Computed values

Task: estimate the PBE result for TaWMo2 (Fm-3m).
Answer: bulk elastic modulus 257 GPa

Task: estimate the MACE-MPA-0 (machine-learned potential) result for Mn (Im-3m) (remark: not the ground state).
Answer: bulk elastic modulus 115 GPa
In experiments on Mn (I-43m), the bulk modulus is 131 GPa (powder, X-ray diffraction in a diamond anvil cell to 42 GPa).

Task: estimate the MACE-MPA-0 (machine-learned potential) result for KScNb2O6 (Amm2).
Answer: bulk elastic modulus 137 GPa

Q: What does MACE-MPA-0 (machine-learned potential) give for V2WTi2C5 (R-3m)?
A: The bulk elastic modulus is 323 GPa.